Calculated properties

* B4Rh5 in P63/mmc, at a pressure of 20 GPa: LAK density of states within about 0.4 eV of the Fermi level 0.286 states/eV per atom
* AlGaIn2O6 in R3: DFT-PBE lowest optical phonon at the zone centre (negative if imaginary) 133.6 cm⁻¹
* rock salt magnesium telluride: WC (remark: doubtful: it includes the strain energy of another functional's geometry) energy relative to the wurtzite structure -5.75 meV/atom
* Cu2InLaO4 in C2/m, ε_biax = -2% in the (001) plane: DFT-PBE lowest optical phonon at the zone centre (negative if imaginary) 70.07 cm⁻¹
* AlN2Sc in P3m1: HSEsol calculated smallest direct gap 4.426 eV
* ZrSi2N4 in P21/m, on the lattice of GeSi2N4: HSE06@PBE calculated smallest direct gap 3.287 eV
* Cu3Ni in R-3m, ε_biax = +0.5% in the (0001) plane: CHGNet 0.3.0 (machine-learned potential) volume 12 Å³/atom
* CaGa2 in P6/mmm, started as P6/mmm: DFT-PBE (remark: doubtful: it includes the strain energy of another functional's geometry) formation energy -0.5 eV/atom [experimental value: CaGa2 (P63/mmc): formation enthalpy = -116 kJ/mol (give or take 0.05, at 298 K, by liquid-gallium solution calorimetry)]